Calculated properties

hexagonal Nb<sub>2</sub>BSb (P6<sub>3</sub>/mmc, hexagonal); MS-PBEl; near-Fermi-level density of states (DOS, window half-width ≈ 0.2 eV): 0.336 states/eV per atom
HP3-silicon disulfide, -0.8% isotropic strain within the (001) plane; HSE06; calculated band-gap energy: 4.2 eV
tetragonal AlWMoTi<sub>3</sub> (I4/mmm, tetragonal); HSE06; near-Fermi-level density of states (DOS, window half-width ≈ 0.4 eV): 0.720 states/eV per atom; max. Γ phonon freq. (computed cell): 326.9 cm-1; mixing enthalpy with respect to P4/mmm Ti<sub>3</sub>Mo<sub>2</sub>Al and P4/mmm Ti<sub>3</sub>W<sub>2</sub>Al: 4.375 meV atom⁻¹
VPd2Au (P4/mmm); rev-vdW-DF2; Debye temperature from elastic constants: 293.4 K
CdTe (cadmium telluride), uniaxial strain ε = -1.6% along [110]; LDA (remark: without LO-TO splitting); ω<sub>max</sub>(Γ): 153 cm-1; vs expt.: unstrained CdTe (F-43m): highest zone-centre phonon = 141 cm⁻¹ (Raman scattering)
tetragonal ordered Ga<sub>0.2</sub>Al<sub>0.8</sub>P (I-4m2, tetragonal); r²SCAN; lowest q = 0 optical phonon frequency ν<sub>opt</sub> (minus sign if imaginary): 93.38 cm-1; lattice thermal conductivity (κ<sub>xx</sub> + κ<sub>yy</sub> + κ<sub>zz</sub>)/3 at 300 K: 48.15 W m⁻¹ K⁻¹; in-plane (⊥ c) lattice thermal conductivity at 300 K: 58.00 W m⁻¹ K⁻¹; mean κ<sub>lat</sub> of the monoisotopic crystal at T = 300 K: 48.85 W m⁻¹ K⁻¹
tetragonal BiSr<sub>4</sub>Te<sub>2</sub>Br (I4/mmm, tetragonal); PBEsol+D3; compression modulus: 34 GPa
KLiHgTe2 (I-4m2); GGA-PBEsol; elastic stiffness constant C<sub>13</sub>: 12.31 GPa; elastic stiffness constant C<sub>33</sub>: 38.16 GPa; elastic stiffness constant C<sub>44</sub>: 4.07 GPa; ν<sub>H</sub>: 0.334; polycrystalline longitudinal sound velocity: 2.433 km/s; transverse wave speed c<sub>T</sub> in a polycrystalline solid: 1.215 km/s
orthorhombic K<sub>4</sub>H<sub>3</sub>Br (Pmmm, orthorhombic); LDA; arithmetic mean of the Voigt and Reuss shear moduli: 10.89 GPa; polycrystalline Young's modulus (Hill): 27.09 GPa; max. Γ phonon freq. (computed cell): 699.2 cm-1; ν<sub>H</sub>: 0.244; polycrystalline longitudinal sound velocity: 3.992 km/s; transverse wave speed c<sub>T</sub> in a polycrystalline solid: 2.323 km/s
orthorhombic Pt<sub>2</sub>HfMgSr (F222, orthorhombic); GGA-PBEsol; atomic volume: 22 Å^3/atom
monoclinic Al<sub>3</sub>Ga<sub>2</sub>ZnTa<sub>6</sub> (C2, monoclinic); r²SCAN; ΔE<sub>f</sub>: -0.2 eV per atom
monoclinic Pt<sub>2</sub>MgSi<sub>2</sub> (C2/m, monoclinic); r²SCAN; resistivity ρ at 300 K: 23 uOhm cm
hexagonal GaTi<sub>4</sub>Ge (P-6m2, hexagonal); PET-MAD-S 1.6 (machine-learned potential); compression modulus: 126 GPa
tetragonal In<sub>2</sub>ZnSiP<sub>4</sub> (I-42m, tetragonal); MACE-MPA-0+D3(BJ) (machine-learned potential) (remark: without LO-TO splitting); ω<sub>max</sub>(Γ): 421 cm-1
PtCoO2 (R-3m), at 5 GPa; GGA-PBEsol; atomic volume: 10 Å^3/atom
monoclinic Sn<sub>3</sub>HfS<sub>8</sub> (P2, monoclinic); HSE06; mixing enthalpy with respect to Pbcn SnS<sub>2</sub> and Pbcn HfS<sub>2</sub>: 3.187 meV atom⁻¹
orthorhombic Ga<sub>2</sub>CaS<sub>2</sub>Se<sub>2</sub> (Cccm, orthorhombic), with the lattice vectors of SrGa<sub>2</sub>S<sub>2</sub>Se<sub>2</sub>; r²SCAN; lowest q = 0 optical phonon frequency ν<sub>opt</sub> (minus sign if imaginary): 41.60 cm-1
hexagonal AgSrP (P-6m2, hexagonal); r²SCAN; ρ<sub>calc</sub>: 5.306 g/cm^3; nearest-neighbor distance averaged over all atoms: 2.783 Å; a-axis lattice constant: 4.362 Å; unit-cell edge length c: 4.302 Å; Ag-site bond length averaged over the 3 nearest neighbours: 2.518 Å
orthorhombic ordered AlAs<sub>0.25</sub>Sb<sub>0.75</sub> (Pmm2, orthorhombic); HSE06; calculated band-gap energy: 1.5 eV
trigonal Al<sub>3</sub>Ga<sub>2</sub>InSb<sub>6</sub> (P3m1, trigonal), at 3 GPa; HSEsol; calculated minimum vertical band gap: 0.963 eV
Ru2Rh3Al5 (P4/mmm); HSE06; calculated band-gap energy: 0.0 eV
hexagonal BI<sub>3</sub> (boron triiodide) (P6<sub>3</sub>/m, hexagonal), at 6 GPa; rVV10; lowest q = 0 optical phonon frequency ν<sub>opt</sub> (minus sign if imaginary): 50.69 cm-1
tetragonal Ga<sub>2</sub>AuLa<sub>3</sub> (P4/mmm, tetragonal); GGA-PBEsol; lowest q = 0 optical phonon frequency ν<sub>opt</sub> (minus sign if imaginary): 52.40 cm-1
Ta2VMo3 (P4/mmm); LAK; near-Fermi-level density of states (DOS, window half-width ≈ 0.2 eV): 0.835 states/eV per atom
Sc2GeSe (R-3m); SCAN; atomic volume: 21 Å^3/atom
monoclinic SnInAg (Cm, monoclinic); GGA-PBEsol (remark: without LO-TO splitting); ω<sub>max</sub>(Γ): 112 cm-1
orthorhombic La<sub>2</sub>InGe<sub>3</sub>Al<sub>4</sub> (Amm2, orthorhombic); r²SCAN; near-Fermi-level density of states (DOS, window half-width ≈ 0.2 eV): 0.388 states/eV per atom; arithmetic mean of the Voigt and Reuss shear moduli: 15.42 GPa; polycrystalline Young's modulus (Hill): 42.97 GPa; ν<sub>H</sub>: 0.394; polycrystalline longitudinal sound velocity: 3.979 km/s; transverse wave speed c<sub>T</sub> in a polycrystalline solid: 1.667 km/s
orthorhombic In<sub>2</sub>Rb (Imma, orthorhombic); WC (remark: doubtful: it includes the strain energy of another functional's geometry); ΔE<sub>f</sub>: -0.1 eV per atom
trigonal Zn<sub>2</sub>Co (P-3m1, trigonal); GGA-PBEsol; magnetization M: 0.4 μB/atom
tetragonal ordered BeSe<sub>0.25</sub>Te<sub>0.75</sub> (P-4m2, tetragonal); PET-OMAD-S (machine-learned potential); arithmetic mean of the Voigt and Reuss shear moduli: 41.56 GPa; polycrystalline Young's modulus (Hill): 102.1 GPa; elastic stiffness constant C<sub>11</sub>: 124.5 GPa; elastic stiffness constant C<sub>12</sub>: 21.90 GPa; elastic stiffness constant C<sub>13</sub>: 42.50 GPa; elastic stiffness constant C<sub>33</sub>: 101.6 GPa
AgGaP2Se6 (C2); PET-OMat-S+D3(BJ) (machine-learned potential); ΔE<sub>f</sub>: -0.2 eV per atom
tetrataenite (FeNi); r2SCAN+SOC; near-Fermi-level density of states (DOS, window half-width ≈ 0.2 eV): 0.643 states/eV per atom; largest single-site spin moment (m<sub>max</sub>): 2.933 Bohr magnetons; maximum on-site orbital magnetic moment (absolute value): 0.047 Bohr magnetons; vs expt.: Fe0.5Ni0.5 (alloy, Fm-3m): ordered moment = 2.6 μB (for Fe, neutron diffraction and magnetometry)